Calculated properties

| crystal | space group | system | experimental value | theory | remark | result |
|---|---|---|---|---|---|---|
| IrPd intermetallic | P4/mmm | (110) face, slab thickness = 3.9 Å | - | DFT (PBEsol) | - | work function Φ 5.42 eV |
| Na2S | Pnma | (010) surface, 8.6 Å film | - | DFT (PBE) | - | VBM depth below vacuum 3.98 eV |
| rutile O2V | - | - | volume = 9.77 Å³/atom (diffraction) | DFT (PBE) | - | V/N 10.0 A^3/atom |
| BiSbSe3 | R3m | neutral Bi-on-Sb antisite (Bi_Sb), -0.5% biaxial (0001) strain, 35-atom supercell, elemental reference states | - | revPBE+D3(BJ) | doubtful: it includes the strain energy of another functional's geometry | defect formation enthalpy ΔHf -0.39 eV |
| niobium zirconium nitride NbZrN2 | P-6m2 | substitutional O impurity at the N site (O_N), substituted fraction x = 1/18 | - | MACE-MPA-0 (machine-learned potential) | - | substitution energy -1.15 eV |
| NaCl-type OSr | - | (001) face, slab thickness = 12.8 Å | OSr (Fm-3m): electron affinity = 1 eV | HSE06@PBE | - | conduction band minimum below the vacuum level 1.01 eV |
| CFe2SiTh | Cmcm | - | - | DFT (r2SCAN) | - | average DOS within approximately ±0.4 eV of the Fermi level 0.645 states/eV per atom |
| SnGe5 | P3m1 | - | - | rev-vdW-DF2 | - | average DOS within approximately ±0.2 eV of the Fermi level 0.068 states/eV per atom |
| alpha-AlNaO2 | - | neutral Na monovacancy (V_Na), calculated in a cell of 52 atoms | - | DFT (r2SCAN) | doubtful | net magnetic moment of the simulation cell (spin only) 1 μ_B |
| NiSnSb2 | R3m | - | - | DFT (LDA) | - | average DOS within approximately ±0.4 eV of the Fermi level 0.590 states/eV per atom |
| PbCdSe2 | Pmn21 | - | - | PET-OMat-S (machine-learned potential) | - | E_form -0.49 eV atom⁻¹ |
| SnGe3 | P3m1 | (11-20) surface, 6.2 Å film, hydrogen-capped | - | DFT (PBEsol) | - | distance between the slab's top and bottom atomic planes, not counting H 4.264 angstrom; smallest separation between two non-hydrogen atoms 2.445 angstrom |
| yttrium scandium nitride YScN2 | C2/m | substitutional C impurity at the N site (C_N) (next to 2 Sc and 4 Y), 25% C-doped | - | rSCAN | - | computed E_gap (HOMO-LUMO) 0.000 eV |
| ordered Bi2S1.5Se1.5 | Pm | substitutional Si impurity at the Bi site (Si_Bi) (site 7 of 8), substituted fraction x = 1/16 | - | DFT (LDA) | - | computed max. energy gap near EF 0.853 eV; computed E_gap (HOMO-LUMO) 0.000 eV |
| cobalt manganese phosphide CoMnP | Pnma | - | - | WC | - | computed VBM–CBM gap 0.00 eV |
| ZrCuSn2 | P4/nmm | (100) surface, 6.2 Å film | - | DFT (PBEsol) | - | average DOS within approximately ±0.2 eV of the Fermi level 0.828 states/eV per atom |
| In3GaN4 | Cm | (010) surface, 6.9 Å film | - | optB88-vdW | - | computed minimum direct band gap 0.823 eV |
| hafnium zirconium titanium nitride HfZrTiN3 | Imm2 | neutral Ti-on-Hf antisite (Ti_Hf), calculated in a cell of 30 atoms | - | DFT (r2SCAN) | - | average DOS within approximately ±0.4 eV of the Fermi level 0.398 states/eV per atom |
| GeO4Ti | Cmmm | neutral Ge-on-Ti antisite (Ge_Ti), calculated in a cell of 24 atoms | - | HSEsol | - | computed max. energy gap near EF 3.188 eV; computed E_gap (HOMO-LUMO) 3.188 eV |
| ordered In0.5Ga0.25Al0.25N | P3m1 | neutral Ga monovacancy (V_Ga), calculated in a cell of 32 atoms | - | DFT (PBEsol) | - | net magnetic moment of the simulation cell (spin only) 2.952 μ_B; largest local spin magnetic moment μ_spin 0.610 μ_B |
| WMoCuAl5 | P4/mmm | neutral Cu-on-Mo antisite, 32-atom cell | - | optB88-vdW | - | average DOS within approximately ±0.4 eV of the Fermi level 0.270 states/eV per atom |
| 2H-GaSb | - | - | - | DFT (PBE) | - | V/N 29.9 A^3/atom |
| GeO12Si4Zr | C222 | - | - | HSE03 | doubtful: it includes the strain energy of another functional's geometry | alloy formation enthalpy from the C222 parent compounds ZrSi2O6 and GeSi2O6 8.785 meV atom⁻¹ |
| Al5As3GaP3 | P31m | - | - | DFT (PBE) | - | V/N 22.2 A^3/atom |
| BiSbTe3 | P2/m | - | - | PET-OMat-S+D3(BJ) (machine-learned potential) | - | Hill-averaged shear modulus GH 16.43 GPa; Hill Young's modulus EH 42.78 GPa |
| ordered AlP0.5As0.5 | P3m1 | (11-20) face, slab thickness = 7.9 Å | - | DFT (PBE) | - | VBM depth below vacuum 5.66 eV |
| PbFCl-type BaClH | - | neutral H self-interstitial (H_i), 24-atom cell, μi = μi(pure element) | - | optB88-vdW | doubtful: it includes the strain energy of another functional's geometry | defect formation enthalpy ΔHf 1.90 eV |
| chromium zinc telluride CrZnTe2 | R-3m | - | - | PET-OMat-S (machine-learned potential) | not the ground state | B0 51 GPa |
| chalcopyrite CuInS2 | I-42d | (110) face, slab thickness = 9.9 Å | CuInS2 (chalcopyrite, I-42d): electron affinity = 4.04 eV | DFT (LDA) | - | conduction band minimum below the vacuum level 4.86 eV |
| ordered Hf0.5Zr0.5S0.5Se1.5 | P3m1 | neutral Se-on-S antisite (Se_S), +0.75% biaxial (0001) strain, 24-atom supercell, elemental reference states | - | PBE+D3(BJ) | - | defect formation enthalpy ΔHf 0.49 eV |
| beta1-Cu3Al | Fm-3m | (110) surface, 8.3 Å film | - | DFT (LDA) | - | work function Φ 4.74 eV |
| AlBN2 | P-4m2 | - | - | PBE+D3(BJ) | - | V/N 8.1 A^3/atom |